Simulation summary

At the PET-OMAD-S (machine-learned potential) level, Hf3Ag (No. 223) shows a mean atomic volume of 20 Å³/atom.
According to DFT (PBEsol), BaCuBiAs (No. 129) has a mean atomic volume of 27 Å³/atom.
According to r²SCAN+D3(BJ), ZrSSe (No. 36) has a mean atomic volume of 24 Å³/atom.
At the Stillinger-Weber (force field) level, ordered Cd0.25Hg0.75Se (No. 121) shows a mean atomic volume of 28 Å³/atom.
At the hybrid DFT (HSE06) level, RbO4Br (Pnma) shows a mean atomic volume of 19 Å³/atom.
According to PET-MAD-S 1.6 (machine-learned potential), Ca3Pd2Au (No. 123) has a mean atomic volume of 22 Å³/atom.
According to DFT (r2SCAN), ordered HgSe0.5Te0.5 (No. 156) has a mean atomic volume of 33 Å³/atom.
According to DFT (r2SCAN), Sc2RuZn2 (No. 139) has a mean atomic volume of 17 Å³/atom.
Measurements on KO (Cmce) find a volume of 19.10 Å³/atom (diffraction). According to MACE-MPA-0+D3(BJ) (machine-learned potential), dipotassium peroxide (KO) (No. 64) has a mean atomic volume of 19 Å³/atom.
According to EAM (force field), CoNi3Cu10 (No. 5) has a mean atomic volume of 12 Å³/atom.
According to EAM (force field), TiCoNi4Al4 (No. 8) has a mean atomic volume of 14 Å³/atom.
According to SevenNet-0 (machine-learned potential), CaYS2 (No. 194) has a mean atomic volume of 23 Å³/atom.
At the EAM (force field) level, Mg2PdAu8 (No. 12) shows a mean atomic volume of 17 Å³/atom.
According to hybrid DFT (HSE06), MoIrRh3Ni3 (No. 115) has a mean atomic volume of 13 Å³/atom.
According to DFT (PBEsol), PtIn5 (No. 140) has a mean atomic volume of 23 Å³/atom.
At the EAM (force field) level, CoNi2 (No. 164) shows a mean atomic volume of 11 Å³/atom.